Q: What does HSE06 hybrid DFT give for SnNi3 (P6_3/mmc)?
A: The calculated energy band gap is 0.0 eV.
When it is measured, the band gap is 0 eV (a metal, no gap).

Task: estimate the AM05 result for MnCo2 (Fd-3m).
Answer: net spin moment 2.3 μB per atom

Q: What does r²SCAN+SOC give for Zn4FeHf (F-43m)?
A: The calculated energy band gap is 0.5 eV.

Task: estimate the DFT (PBEsol) result for Hg2CuBSe2S2 (C2) (superlattice period 1 + 1).
Answer: ΔHf -0.2 eV atom⁻¹

Q: What does DFT (PBEsol) give for Al4Ni2ScLu (C2/m) (superlattice period 2 + 2)?
A: The average volume per atom is 16 Å^3/atom.

Task: estimate the r2SCAN meta-GGA result for RuGe (Pm-3m).
Answer: density ρ 10.57 g cm⁻³, average nearest-neighbor distance 2.607 Å, lattice parameter along the a axis 3.010 Å and average distance from Ge to its 8 nearest neighbors 2.607 Å

Task: estimate the HISS result for Zr6CN2 (P-31m).
Answer: calculated energy band gap 0.0 eV

Task: estimate the HSE06 hybrid DFT result for indium oxide (In2O3) (P-3m1).
Answer: calculated energy band gap 2.2 eV
Measurements on In2O3 (Ia-3) find a band gap of 2.72 eV (single crystal, indirect, optical absorption).